{"formula": "monoclinic PdPtNi2Si4", "sg": "No. 6", "xc": "BLYP", "formation energy [eV/atom]": -0.32}
{"formula": "trigonal Mo2S3Te", "sg": "No. 156", "xc": "DFT (PBE)", "calculated band gap [eV]": 0.18}
{"formula": "rhombohedral MnAl2TiO6", "sg": "No. 146", "xc": "PET-OMat-S (machine-learned potential)", "volume [Å³/atom]": 9.9}
{"formula": "trigonal Na6S5O", "sg": "No. 157", "case": "(0001) biaxial strain, ε = -0.5%", "xc": "CHGNet 0.3.0 (machine-learned potential)", "remark": "doubtful: it relaxed to a cell whose proportions differ from the given one's by over 8%", "volume [Å³/atom]": 21.4}
{"formula": "cubic Fe4Co3Pt", "sg": "No. 229", "xc": "EAM (force field)", "lowest optical phonon at the zone centre (negative if imaginary) [cm⁻¹]": 80.89}
{"formula": "HfSnO4", "sg": "P-4m2", "xc": "DFT-LDA", "volume [Å³/atom]": 10.9}
{"formula": "tetragonal HfRuN2", "sg": "No. 123", "xc": "DFT (PBEsol)", "density [g/cm³]": 12.11, "mean distance to the nearest neighbour [Å]": 2.190, "lattice constant a [Å]": 3.103, "lattice constant c [Å]": 4.380, "mean distance from the Ru site to its 6 nearest neighbours [Å]": 2.193}
{"formula": "trigonal W2S3Se", "sg": "No. 156", "xc": "DFT (PBEsol)", "calculated smallest direct gap [eV]": 1.419}
{"formula": "cubic Ca3Au8", "sg": "No. 229", "case": "external pressure of 3 GPa", "xc": "DFT (PBEsol)", "volume [Å³/atom]": 21.0}
{"formula": "NbReS4", "sg": "P-6m2", "xc": "rev-vdW-DF2", "formation energy [eV/atom]": -0.83}
{"formula": "PbSe", "sg": "Cmcm", "xc": "rev-vdW-DF2", "volume [Å³/atom]": 28.7, "measured": "PbSe (Fm-3m): volume 28.71 Å³/atom (diffraction)"}
{"formula": "orthorhombic KEuPd5Cu5", "sg": "No. 35", "xc": "revPBE+U", "magnetic moment [μB/atom]": 0.58}